## InNbO4 [Cmmm]
SevenNet-0 (machine-learned potential) results
volume: 12.9 Å³/atom
measured: InNbO4 (P2/c): volume 11.96 Å³/atom (diffraction)

## hcp Zn [No. 194], uniaxial strain ∥ [0001]: +1%
PBEsol results
volume: 14.3 Å³/atom
measured: unstrained Zn (P63/mmc): volume 15.21 Å³/atom (diffraction)

## AlTaO4 [Pnc2]
SevenNet-l3i5 (machine-learned potential) results
volume: 10.4 Å³/atom
measured: AlTaO4 (C2/m): volume 11.73 Å³/atom (diffraction)

## TaNbN2 [Pmm2], +1.2% biaxial strain in the (100) plane
PBE results
volume: 11.2 Å³/atom

## TiCo [Pm-3m]
MEAM (force field) results
remark: not the ground state
volume: 12.5 Å³/atom

## SiGeO4 [Cmmm]
PBEsol results
volume: 8.7 Å³/atom

## cubic AlPtW6 [No. 200]
PBEsol results
volume: 15.4 Å³/atom

## AlIn3O6 [R3]
PBE results
volume: 12.0 Å³/atom

## orthorhombic Al4GaAs5 [No. 44]
PBE+D3(BJ) results
volume: 22.9 Å³/atom

## trigonal Pt3Zr2S2Se8 [No. 164], uniaxial strain ∥ [11-20]: +3.6%
PBE+D3(BJ) results
volume: 21.7 Å³/atom

## tetragonal RuCaO3 [No. 140]
PBEsol results
volume: 11.3 Å³/atom
measured: RuCaO3 (Pnma): volume 11.29 Å³/atom (diffraction)

## wurtzite HgS [No. 186]
Stillinger-Weber (force field) results
volume: 25.1 Å³/atom
measured: HgS (F-43m): volume 25.05 Å³/atom (diffraction)

## orthorhombic Pd8Ge3Si [No. 25], under 8 GPa pressure
LDA results
volume: 13.6 Å³/atom

## HfO2 [Pca21], +0.8% biaxial strain in the (010) plane
WC results
volume: 11.1 Å³/atom
measured: unstrained HfO2 (P21/c): volume 11.53 Å³/atom (diffraction)

## trigonal Cu2ClBr [No. 156]
PET-MAD-S 1.6 (machine-learned potential) results
volume: 20.8 Å³/atom

## orthorhombic NbBiBa2O6 [No. 25]
MACE-MPA-0 (machine-learned potential) results
volume: 18.2 Å³/atom

## orthorhombic Al6Re [No. 63], uniaxial strain ∥ [100]: +2.4%
PBE results
volume: 16.6 Å³/atom

## tetragonal ZnSnMg2O4 [No. 107], under 6 GPa pressure
r²SCAN results
volume: 11.0 Å³/atom

## tetragonal NbHf3S8 [No. 115]
PBE results
volume: 20.0 Å³/atom

## monoclinic MoWS3Se [No. 8], biaxially strained by +1.5% in the (100) plane
GFN1-xTB (tight binding) results
volume: 18.0 Å³/atom

## cubic TaSi [No. 225]
r²SCAN results
volume: 16.9 Å³/atom

## rhombohedral Mg5STe4 [No. 160]
r²SCAN results
volume: 31.3 Å³/atom

## tetragonal CdLiH2 [No. 123], under 5 GPa pressure
PBEsol results
volume: 10.5 Å³/atom

## hexagonal Sn2CuCo [No. 187], uniaxial strain ∥ [11-20]: -2%
PBE results
volume: 18.1 Å³/atom